{"compound": "Heusler Co₂MnSi", "system": "+4.5% biaxial strain in the (110) plane", "experiment": "unstrained Co2MnSi (Heusler, Fm-3m): ordered moment 3.57 μB (for Mn)", "method": "GGA-PBEsol", "electronic DOS in a window of about ±0.2 eV centered on the Fermi energy [states/eV per atom]": 0.328, "Fermi-surface average of vF [10⁵ m/s]": 4.835, "spin polarisation near the Fermi level [%]": 95.30, "largest atomic spin magnetic moment [μ_B]": 2.979, "E_strained − E_unstrained [meV/atom]": 54.16, "average in-plane normal stress (+ tensile, − compressive) [GPa]": 16.19}
{"compound": "Al₂AgZr₂", "space_group": "P4/mbm, #127", "method": "r²SCAN", "volume [Å3/atom]": 19}
{"compound": "Ba₄SiGeS₄Se₄", "space_group": "Pm, #6", "system": "+0.75% uniaxial strain along [010]", "method": "DD-RSH-CAM", "computed band-gap energy [eV]": 3.9}
{"compound": "V5Ge", "space_group": "Cmmm", "system": "at 10 GPa", "method": "r²SCAN", "length of lattice vector a [angstrom]": 4.073, "cell length b [angstrom]": 12.13, "c-axis length [angstrom]": 3.087, "ρ [g/cc]": 7.127, "mean distance to the closest neighbouring atom [angstrom]": 2.517, "minimum distance from Ge to its nearest neighbors [angstrom]": 2.555}
{"compound": "Sn₂Pr₂O₅S₂", "space_group": "I4/mmm, #139", "method": "HSE", "magnetic moment [Bohr magnetons per atom]": 0.4}
{"compound": "palladium trifluoride", "space_group": "R3̄c, #167", "experiment": "volume 12.78 Å³/atom (diffraction)", "method": "GGA-PBEsol", "volume [Å3/atom]": 13}
{"compound": "Cu2AlBSe4", "space_group": "I-4", "system": "-3% uniaxial strain along [001]", "method": "HSE", "mean lateral strain ε_lat [%]": 1.185}
{"compound": "Sn₂Zn₂CaSr", "space_group": "P3m1, #156", "method": "BEEF-vdW", "computed band-gap energy [eV]": 0.0}
{"compound": "Cu6GaGe", "space_group": "P-6m2", "system": "on the lattice of Cu6SnGe", "method": "r2SCAN+SOC", "electronic DOS in a window of about ±0.2 eV centered on the Fermi energy [states/eV per atom]": 0.319}
{"compound": "Ti3MoCu2", "space_group": "P4/mmm", "method": "HSEsol", "computed band-gap energy [eV]": 0.0}
{"compound": "AgZnVS4", "space_group": "I-4", "method": "PBEsol+U", "volume [Å3/atom]": 22}
{"compound": "AlGaZnSc", "space_group": "Pmmm, #47", "method": "MACE-MPA-0 (machine-learned potential)", "remark": "without LO-TO splitting", "top zone-centre optical mode [cm⁻¹]": 279}
{"compound": "Ga2At3", "space_group": "I41/amd", "method": "LDA", "remark": "doubtful", "enthalpy of formation [eV per atom]": -0.3}
{"compound": "PbSnSr₃Li₄N₆", "space_group": "Cm, #8", "method": "MS0", "remark": "doubtful: the cell isn't fully relaxed", "average electron effective mass [m_e]": 0.28}
{"compound": "HgS", "space_group": "P42/mnm", "experiment": "HgS (F-43m): volume 25.05 Å³/atom (diffraction)", "method": "LDA", "volume [Å3/atom]": 26}
{"compound": "P₂Te₅", "space_group": "Fdd2, #43", "method": "optPBE-vdW", "remark": "doubtful: it relaxed to a cell whose proportions differ from the given one's by over 8%", "volume [Å3/atom]": 40}
{"compound": "LaRb₃Cl₆", "space_group": "C2/m, #12", "method": "HSE", "computed minimum vertical band gap [eV]": 6.457}
{"compound": "Re₉CN₂", "space_group": "P6̄2m, #189", "method": "r²SCAN", "volume [Å3/atom]": 12}
{"compound": "AuPdZr₄", "space_group": "P4/mmm, #123", "method": "HSE", "lowest optical-branch frequency at the BZ center (negative for an imaginary mode) [cm⁻¹]": 62.32}
{"compound": "copper selenite", "space_group": "P1̄, #2", "method": "r2SCAN+D3(BJ)", "remark": "not the ground state; doubtful", "length of lattice vector a [angstrom]": 3.868}
{"compound": "Ti3Te2", "space_group": "I4/mmm", "method": "r2SCAN+D3(BJ)", "electronic DOS in a window of about ±0.4 eV centered on the Fermi energy [states/eV per atom]": 0.766}
{"compound": "CdZnMg₂Se₄", "space_group": "I4̄, #82", "method": "SCAN+rVV10", "volume [Å3/atom]": 26}
{"compound": "Zr₂Mg₃", "space_group": "R3̄m, #166", "system": "+3% biaxial strain in the (0001) plane, other dimensions held", "method": "EAM (force field)", "E_strained − E_unstrained [meV/atom]": 17.93, "average in-plane normal stress (+ tensile, − compressive) [GPa]": 3.854}
{"compound": "HfSiC₂", "space_group": "Pmn2₁, #31", "method": "GGA-PBEsol", "electronic DOS in a window of about ±0.2 eV centered on the Fermi energy [states/eV per atom]": 0.169, "Voigt–Reuss–Hill shear modulus [GPa]": 147.8, "modulus of elasticity (Hill average) [GPa]": 360.3, "Poisson's ratio (Voigt–Reuss–Hill average)": 0.218, "polycrystalline P-wave velocity [km s⁻¹]": 6.938, "transverse elastic wave velocity in the polycrystal [km s⁻¹]": 4.164}